At the HSE06 level, ZnGe2O5 in C2/c shows a density of 5.328 g/cm³, a mean distance to the nearest neighbour of 1.796 Å, a lattice constant a of 7.227 Å, a lattice constant b of 8.127 Å, a lattice constant c of 7.067 Å and a β of the conventional cell of 119.2 °.

According to r2SCAN, ScRu2CP in Cmcm has a density of states within about 0.4 eV of the Fermi level of 0.381 states/eV per atom.

According to r2SCAN, a sheet of GaSF in Pnnm (1-layer) has a computed smallest direct gap of 4.389 eV.

At the HSE12s level, the (11-20) surface of Ni2SnSb in P-6m2 (7.8 Å film) (remark: doubtful: it includes the strain energy of another functional's geometry) shows a surface energy of 1.3 J/m2.

At the vdW-DF3-opt2 level, NaCuZrS3 in Cmcm shows a computed widest gap near the Fermi level of 0.552 eV and a computed gap between filled and empty levels of 0.552 eV. In experiments on it, the band gap is 1.4 eV (powder, diffuse reflectance).

At the PBEsol level, Co2NiAl(100) in I-4m2 (7.3 Å thick) shows a net magnetic moment of 0.7 μB/atom.

According to rev-vdW-DF2, Pd3Se2 in Cmcm has a density of states within about 0.4 eV of the Fermi level of 0.641 states/eV per atom.

At the HSE06 level, Ir substituting for Al (next to 9 Al and 3 Mn) in gamma2-Mn5Al8 in R3m (1 in 16) shows a density of states within about 0.4 eV of the Fermi level of 0.351 states/eV per atom, a spin polarisation near the Fermi level of -21.82 %, a net spin moment of the cell of 35.37 μB and a largest spin moment on one atom of 4.049 μB.

According to HSE06, BaCdOPo(11-20) in P6_3mc (4.5 Å thick) has a surface energy of 0.2 J/m2.

At the r2SCAN level, a neutral C-on-Al antisite defect in vanadium aluminium carbide MAX phase (32-atom supercell, elemental reference states) shows a formation energy of 4.4 eV.

At the r2SCAN level, ZrSeS in Imma shows a formation energy of -1.7 eV/atom.

According to PBEsol, a neutral Al vacancy (site 5 of 5) in Mo2CoAl9 in P1 (36-atom cell, from the pure elements) has a formation energy of 2.1 eV.

At the HSE06 level, La2YScO6 in R3 shows a volume of 15 Å³/atom.

At the WC level, L12 CrNi3 in Pm-3m shows a net magnetic moment of 0.6 μB/atom.

At the CAM-B3LYP level, a neutral Al vacancy defect (site 2 of 2) in monoclinic Y4Al2O9 (60 atoms/cell) (remark: doubtful) shows a computed widest gap near the Fermi level of 5.431 eV.

According to SevenNet-l3i5 (machine-learned potential), Na substituting for K (next to 3 Bi and 6 K) in RbK2Bi in P-6m2 (1 in 12) has a substitution energy of -0.1 eV.

According to HSE06, the (010) surface of monoclinic FeAsO4 in P21/c (12.2 Å film) (remark: not the ground state) has an electron affinity of 4.9 eV.

According to PBEsol+DMFT, Al substituting for Sn in Pd9NiSn2 in P4/mmm (1 in 4) has a largest lasting moment of a d shell in the paramagnet of 0.635 μB and a largest instantaneous moment of a d shell of 1.076 μB.

According to PBEsol, an Au dopant on a Pt site in SrPt2GaAl in I-4m2 (substitution level 1/10) has a density of states within about 0.4 eV of the Fermi level of 0.465 states/eV per atom.

At the PET-MAD-S 1.6 (machine-learned potential) level, Mg3RhAl3Si2(10-10) in P-62m (17.4 Å thick) shows a surface energy of 1.1 J/m2.

According to HSE06, MgZn3Se3Te(11-20) in R3m (10.3 Å thick) has an electron affinity of 3.4 eV.

According to r2SCAN, a neutral He interstitial in AlF3 in Pm-3m (64-atom cell, Al-rich) has a formation energy of 0.1 eV.

At the HSE06 level, a neutral Cr-on-Pd antisite defect in a sheet of CrPd2O6 (27 atoms/cell) (remark: doubtful) shows an electron affinity of 7.3 eV.

At the PBEsol level, Ta4GaGeC2 in P-6m2 shows an elastic constant C33 of 298.6 GPa, an elastic constant C44 of 173.0 GPa, a Poisson's ratio (Hill average) of 0.286, a longitudinal speed of sound in a polycrystal of 5.200 km/s, a transverse speed of sound in a polycrystal of 2.848 km/s and an elastic Debye temperature of 392.5 K.

At the HSE12 level, a neutral Zn vacancy defect in V2Co2Zn in P4/mbm (30 atoms/cell) shows a density of states within about 0.4 eV of the Fermi level of 0.345 states/eV per atom.

According to HSE06+D3(BJ), Zr2SnTiTe8 in C2/m (remark: doubtful: it includes the strain energy of another functional's geometry) has a formation energy of -0.7 eV/atom.

According to SOGGA11, BaAs2P in C2/m has a volume of 26 Å³/atom.

At the LDA level, a sheet of PtNb2S4Se2 in C2/m (1 layer) shows a density of states within about 0.2 eV of the Fermi level of 0.193 states/eV per atom.

At the r2SCAN+rVV10 level, a neutral Si-on-Ni antisite defect in CoNiCuSi in F-43m (32 atoms/cell) shows a density of states within about 0.4 eV of the Fermi level of 0.421 states/eV per atom, a spin polarisation near the Fermi level of -15.86 %, a net spin moment of the cell of 9.493 μB and a largest spin moment on one atom of 1.250 μB.

At the PBEsol level, Mn2FePdNi2 in P4mm shows a lowest optical phonon at the zone centre (negative if imaginary) of 97.51 cm⁻¹.

According to SCAN+rVV10, SbAlTe3(100) in P-1 (8.1 Å thick) (remark: doubtful: it includes the strain energy of another functional's geometry) has a surface energy of 0.2 J/m2.

According to LDA, MoPt8(110) in I4/mmm (11.8 Å thick) has a work function of 5.7 eV.